Simulation summary

With DFT (r2SCAN), we obtain for Fe3Pd5 (Cmmm, orthorhombic) (nonmagnetic calculation) a cell volume per atom of 13.2 A^3/atom.

With DFT (r2SCAN), we obtain for Rb2GeClBr5 (I4mm) (+0.8% biaxial strain in the (001) plane) a cell volume per atom of 32.1 A^3/atom.

Calculations on MnIr2Al4 (R-3m, rhombohedral) with DFT-PBEsol yield a net spin moment of 0.44 μB per atom.

With hybrid DFT (HSE06), we obtain for Sc2TaCo (Imm2) a bulk modulus of 109 GPa.

Calculations on CuLuTe2 (R-3m, rhombohedral) with hybrid DFT (HSE06) yield a theoretical band gap of 1.17 eV.

Calculations on SrMg2Ti2O7 (P1) (Cm order with 67% unlike pairs) with AM05 yield a theoretical band gap of 0.78 eV.

With DFT (r2SCAN), we obtain for FePd4Ni4 (I4/mmm) (-1.5% biaxial strain in the (110) plane) a density of electronic states g(E) within roughly 0.2 eV on either side of the Fermi level of 0.814 states/eV per atom, a near-E_F spin polarization of -68.33 %, a maximum atom-resolved spin moment of 3.380 μ_B, an E_strain of 4.557 meV per atom and a half-trace of the in-plane stress tensor (compression negative) of -3.731 GPa.

Calculations on ordered GaAs0.4Sb0.6 (R3m, rhombohedral) with vdW-DF-cx yield a cell volume per atom of 27.2 A^3/atom.

With DFT-PBEsol, we obtain for MgAg2GeS4 (I-42m, tetragonal) an electron effective mass m* of 0.16 m₀.

With DFT (r2SCAN), we obtain for thortveitite-type zinc pyrophosphate a cell volume per atom of 10.7 A^3/atom. In experiments on Zn2P2O7 (C2/c), the volume is 10.96 Å³/atom (diffraction).

Calculations on CoIr2In3 (P-3m1, trigonal) (keeping the CoNi2In3 lattice) with DFT-PBEsol yield a theoretical band gap of 0.00 eV.

Calculations on VSn4Te10 (P-3m1) (-1% uniaxial strain along [11-20]) with rVV10 yield a lattice parameter a of 4.285 angstrom, a unit-cell parameter c of 30.31 angstrom, a ρ of 6.282 g cm⁻³, a ⟨d_NN⟩ of 2.998 angstrom, a shortest V–X distance (X in the first shell) of 2.829 angstrom and a maximum distance from V to its first-shell neighbors of 2.839 angstrom.

With GW (G₀W₀@HSE06), we obtain for Ba2SnSe2S2 (P21/m) a theoretical minimum vertical band gap of 3.455 eV.

With DFT (LDA), we obtain for A15 V3Sb (remark: doubtful: it includes the strain energy of another functional's geometry) an E_f of -0.21 eV per atom.

Calculations on PtAgCuAl (Pmmm, orthorhombic) (-0.8% equibiaxial strain in (001)) with DFT (r2SCAN) yield a lattice parameter a of 3.525 angstrom, a length of lattice vector b of 3.867 angstrom, a unit-cell parameter c of 4.195 angstrom, a ρ of 11.43 g cm⁻³, a ⟨d_NN⟩ of 2.616 angstrom and a shortest Ag–X distance (X in the first shell) of 2.616 angstrom.

Calculations on AgI3 (R-3m, rhombohedral) with hybrid DFT (HSE06) yield a theoretical minimum vertical band gap of 1.130 eV.

With DFT (LDA), we obtain for Mo3Au (Pm-3n, cubic) a density of electronic states g(E) within roughly 0.2 eV on either side of the Fermi level of 0.719 states/eV per atom.

Calculations on YCoC (P42/mmc) with DFT (r2SCAN) yield a polycrystalline transverse sound velocity of 3.378 km/s and a Debye temperature from elastic constants of 452.1 K.

Calculations on MgPbS2 (Pmc21, orthorhombic) with DFT-PBEsol yield an E_f of -0.88 eV per atom.

With DFT-PBEsol, we obtain for wurtzite SiGe (P63mc) a lowest Γ-point phonon frequency excluding acoustic modes (imaginary reported as negative) of 67.34 cm⁻¹.

Calculations on orthorhombic-I ZrO2 (Pbca) (+1.5% shear strain between [010] and [001]) with G0W0+BSE yield a RI at 589 nm (incl. excitons) of 2.328. Experimentally, unstrained ZrO2 (phase not stated) has a refractive index of 2.2 (mean index).

With DFT-PBEsol, we obtain for Ta2Nb3Ag (Cmmm, orthorhombic) an E_f of 0.13 eV per atom.

Calculations on Ti3Co4Pt (R-3m, rhombohedral) with rMS-RPBEl yield a density of electronic states g(E) within roughly 0.2 eV on either side of the Fermi level of 0.719 states/eV per atom.

With HSE06+BSE, we obtain for A-type Y2O3 (P-3m1) (-3% uniaxial strain along [11-20]) a RI at 589 nm (incl. excitons) of 2.161. In the lab, unstrained Y2O3 (Ia-3) shows a refractive index of 1.92 (mean index).

Calculations on MnFe2PdCo2 (P4mm, tetragonal) with DFT-PBEsol yield a cell volume per atom of 12.0 A^3/atom.

With DFT (LDA), we obtain for CrCo7 (P-6m2, hexagonal) (remark: doubtful) a cell volume per atom of 9.9 A^3/atom.

Calculations on Sc2Pd3Ag (P4mm, tetragonal) (-2% equibiaxial strain in (001)) with DFT (r2SCAN) yield an out-of-plane strain normal to (001) of 2.416 %.

Calculations on Sc6CoNi (Cmmm) with DFT-PBEsol (remark: doubtful) yield a net spin moment of 0.06 μB per atom.

Calculations on V5Ru3 (P4/mmm, tetragonal) with PET-OMAD-S (machine-learned potential) yield an E_f of -0.30 eV per atom.

With hybrid DFT (HSE06), we obtain for WCo3 (Pm-3n, cubic) (ferromagnetic order) a density of electronic states g(E) within roughly 0.2 eV on either side of the Fermi level of 0.339 states/eV per atom, a near-E_F spin polarization of -79.99 % and a maximum atom-resolved spin moment of 1.236 μ_B.

Calculations on K4NiPdS4 (C2/m) (-1.2% biaxial strain in the (001) plane) with DFT-PBEsol yield an E_strain of 1.368 meV per atom and a half-trace of the in-plane stress tensor (compression negative) of -0.731 GPa.

Calculations on Sr2TiRuO6 (Fm-3m, cubic) with DFT (r2SCAN) yield a second-order elastic constant C44 of 94.73 GPa, a maximum atom-resolved spin moment of 1.252 μ_B, a Voigt-Reuss-Hill Poisson ratio ν_VRH of 0.269, a longitudinal wave velocity of the polycrystalline aggregate of 7.572 km/s, a polycrystalline transverse sound velocity of 4.257 km/s and a Debye temperature from elastic constants of 615.9 K.